Computed values

PBE+D3(BJ) gives ordered W0.5Mo0.5OS (P-6m2, hexagonal) (biaxially strained by +1% in the (0001) plane) a volume of 15 Å³ per atom.

PW91 predicts that YAlO3 (R-3c) (+0.5% biaxial strain in the (0001) plane) has a volume of 10 Å³ per atom. Measurements on unstrained YAlO3 (P63/mmc) find a volume of 12.34 Å³/atom (diffraction).

PET-OMat-S (machine-learned potential) gives MgGePb2N4 (Fmm2, orthorhombic) an energy relative to the I-4 order of 46.05 meV/atom.

PET-OMat-S (machine-learned potential) gives SnGeTe2 (P4/mmm) (+2% biaxial strain in the (100) plane, other dimensions held) a lowest optical phonon at the zone centre (negative if imaginary) of -112.8 cm⁻¹.

GFN1-xTB (tight binding) gives Si3CGe2 (P3m1, trigonal) (biaxially strained by -1.5% in the (0001) plane) a density of states within about 0.2 eV of the Fermi level of 0.106 states/eV per atom, an energy relative to the unstrained cell of 4.562 meV/atom and a mean in-plane stress, positive in tension of -2.539 GPa.

RPBE gives ScInN2 (R-3m) a mean electron mass of 0.74 electron masses.

LAK predicts that wurtzite InP has a bulk modulus of 66 GPa. When InP (zincblende, F-43m) is measured, the bulk modulus is 71.1 GPa (300 K, derived from measured elastic constants, ultrasonic wave velocity).

GGA-PBE gives Ga6InSb7 (R3m, rhombohedral) a volume of 31 Å³ per atom.

GGA-PBEsol gives LaBi2 (Cmce) (+2% biaxial strain in the (010) plane) an energy relative to the unstrained cell of 7.928 meV/atom and a mean in-plane stress, positive in tension of 1.996 GPa.

r²SCAN predicts that double perovskite MoCoBa2O6 (+2% biaxial strain in (001), no Poisson relaxation) has a net moment of 0.3 μB per atom.

WC gives a sheet of GeBiSbTe4 an ionization potential of 5.0 eV.

PBEsol+D3(BJ) predicts that ordered ZnS0.6Se0.4 (R3m, rhombohedral) (at p = 3 GPa) has a hole mass (harmonic mean over directions) of 0.363 m_e.